First-principles data

According to HSE06@PBE, hieratite (potassium hexafluorosilicate) has a computed Eg (direct) of 9.799 eV. Experiment gives K2SiF6 (Fm-3m) an optical gap of 9.6 eV (powder, 7.3 K, exciton peak in synchrotron VUV luminescence excitation spectrum). At the MACE-MPA-0 (machine-learned potential) level, AlAs₂B (R3m, no. 160) ((0001)-plane biaxial strain: +1.6%, cell clamped out of plane) shows an energy relative to the unstrained structure of 4.740 meV per atom and a mean in-plane stress (negative in compression) of 2.441 GPa. According to r2SCAN, HfMoN₂ (P6̄m2, no. 187) has an elastic stiffness coefficient c13 of 220.2 GPa, an elastic stiffness coefficient c33 of 458.1 GPa, an elastic stiffness coefficient c44 of 136.2 GPa, a direction-averaged Drude plasma frequency of 3.594 eV, an intraband plasma frequency ωp (E ∥ ab) of 3.815 eV and a Drude plasma energy ħω_p along the c axis of 3.105 eV. According to PBEsol, RuSiZr₂ (P6₃/mmc, no. 194) has a mass per unit volume of 7.053 g/cm³, an avg. NN distance rNN of 2.709 Å, an a of 3.330 Å, a length of lattice vector c of 15.28 Å and an average Si-site bond length (6 nearest neighbors) of 2.712 Å. According to PBEsol, CaO₈SrW₂ (I4̄, no. 82) has a polycrystalline transverse sound velocity of 2.226 km s⁻¹, a θD^el of 310.3 K and a mh* (harmonic average over directions) of 2.251 m0. According to PBEsol, AuGeLu (P6₃mc, no. 186) (under biaxial strain of +3% in the (0001) plane) (remark: doubtful) has a basal-plane ρe-ph at 300 K of 41.49 micro-ohm cm, a phonon-limited resistivity along the c axis at 300 K of 106.3 micro-ohm cm, an electron-phonon coupling constant λ of 0.150 and a 300 K electron mean free path of 15.14 nm. In experiments on unstrained AuGeLu (P63mc), the resistivity is 90 μΩ cm (polycrystal, 300 K). According to LDA, MoCo2Al (P4/mmm) (on the lattice of NbCo2Al) has a near-Fermi-level density of states (DOS, window half-width ≈ 0.2 eV) of 0.559 states/eV per atom and a mean Fermi velocity ⟨vF⟩ of 3.502 10⁵ m/s. At the PBE level, AuIn₂ (Fm3̄m, no. 225) shows an average volume per atom of 25.0 Å^3/atom. When it is measured, the volume is 22.91 Å³/atom (diffraction). According to PBEsol, AsCsSn (P6₃mc, no. 186) (remark: doubtful) has a mean electronic dielectric constant ε∞ of 11.54, a lattice thermal conductivity at 300 K, averaged over x, y and z of 1.311 W/m-K, a κ_lat ⊥ c at 300 K of 1.416 W/m-K, a κL,c(300 K) of 1.101 W/m-K, a directionally averaged lattice thermal conductivity at 300 K without isotope scattering of 1.320 W/m-K and an orientationally averaged refractive index in the long-wavelength limit of 3.397. At the r2SCAN level, hcp cadmium (under biaxial strain of -1.5% in the (101̄0) plane) shows an average volume per atom of 21.3 Å^3/atom. Experimentally, unstrained Cd (P63/mmc) has a volume of 21.59 Å³/atom (diffraction). According to PBE0, wurtzite InN (P63mc) (-1.2% biaxial strain in the (0001) plane) has a computed Eg of 1.42 eV. Experiment gives unstrained InN (P63mc) a band gap of 0.7 eV (approximate). At the PBE level, half-Heusler GeNiTi (F4̄3m, no. 216) (remark: without LO-TO splitting) shows a highest-frequency Γ mode without LO–TO splitting of 275 1/cm. At the PBEsol level, H₂KRb (P4/mmm, no. 123) shows a GH of 9.98 GPa, a VRH Young's modulus of 24.03 GPa, a maximum zone-centre phonon frequency ω_max of the modelled cell of 636.1 1/cm, an E_mix (ref. KH and RbH, both Fm3̄m) of 8.123 meV per atom, a VRH Poisson's ratio of 0.205 and a longitudinal sound velocity vl (polycrystalline) of 3.513 km s⁻¹. According to PET-OMat-S (machine-learned potential), CHfN₂Ti₂ (P3̄m1, no. 164) (remark: without LO-TO splitting) has a highest-frequency Γ mode without LO–TO splitting of 624 1/cm. At the r2SCAN level, nickel carbide (P6₃22, no. 182) shows a formation energy per atom of 0.05 eV/atom. Experiment gives Ni3C (R-3c) a formation enthalpy of 9.2 kcal/mol (298 K). At the r2SCAN level, AgNiSn₂ (P3̄m1, no. 164) shows an incompressibility of 89 GPa. According to LDA, CdCl2-type cadmium bromide (under biaxial strain of -1.2% in the (0001) plane) has a computed Eg (direct) of 2.640 eV. Measurements on unstrained CdBr2 (R-3m) find a band gap of 4.5 eV. At the r2SCAN level, GeIn₂Li (Fm3̄m, no. 225) shows a computed Eg of 0.00 eV. At the PET-OMAD-S (machine-learned potential) level, AlMgSi (P4/nmm, no. 129) shows a softest optical mode frequency at q = 0 (negative if unstable) of 147.5 1/cm. At the PBEsol level, NaZn3 (Pm-3m) shows a longitudinal sound velocity vl (polycrystalline) of 3.578 km s⁻¹, a polycrystalline transverse sound velocity of 1.833 km s⁻¹ and a θD^el of 238.0 K. According to PBEsol, C₃Si₂Ta (I4̄m2, no. 119) has an incompressibility of 212 GPa. According to GW (G₀W₀@PBE), c-boron nitride (under an applied pressure of 6 GPa) has a computed Eg of 6.15 eV. When BN (cubic, F-43m) at ambient pressure is measured, the band gap is 6.4 eV. According to PBEsol, Al₂PSb (R3̄m, no. 166) has an average volume per atom of 19.3 Å^3/atom. According to HSE06@PBE, HP3-silicon disulfide has a computed Eg of 4.01 eV. At the PET-OMAD-S (machine-learned potential) level, SiTaTi (P3m1, no. 156) shows an average volume per atom of 16.3 Å^3/atom. At the PBEsol level, rock-salt calcium sulfide (uniaxial strain ∥ [001]: +1%) shows a mass per unit volume of 2.664 g/cm³, an avg. NN distance rNN of 2.812 Å, a shortest Ca–neighbor distance in the first coordination shell of 2.812 Å, a maximum distance from Ca to its first-shell neighbors of 2.844 Å and a mean transverse normal strain of -0.141 %. Experimentally, unstrained CaS (oldhamite, Fm-3m) has a density of 2.58 g/cm³ (specific gravity). According to PBEsol, hcp magnesium (remark: doubtful) has an electron-phonon coupling constant λ of 0.239. In the lab, it shows an electron–phonon coupling constant of 0.29 (hcp, tunnelling, proximity tunnel effect). According to r2SCAN, zinc-blende silicon carbide has an electron effective mass m* of 0.29 m0. Experiment gives it an electron mass of 0.31 m_e (zincblende). At the vdW-DF-cx level, Ru₃Ti₂W (P4/mmm, no. 123) (remark: doubtful: it includes the strain energy of another functional's geometry) shows a formation energy per atom of -0.45 eV/atom. According to PET-MAD-S 1.6 (machine-learned potential), tantalum (Im3̄m, no. 229) (under biaxial strain of -0.5% in the (001) plane) has an energy relative to the unstrained structure of 0.251 meV per atom and a mean in-plane stress (negative in compression) of -0.501 GPa. According to LDA, O3-NaCoO2 (R-3m) (remark: without LO-TO splitting) has a highest-frequency Γ mode without LO–TO splitting of 597 1/cm. Experimentally, NaCoO2 (R-3m) has a highest zone-centre phonon of 586 cm⁻¹ (powder, Raman scattering). According to r2SCAN+D3(BJ), MgCdBeS3 (P3m1) (remark: doubtful: it includes the strain energy of another functional's geometry) has a formation energy per atom of -1.16 eV/atom.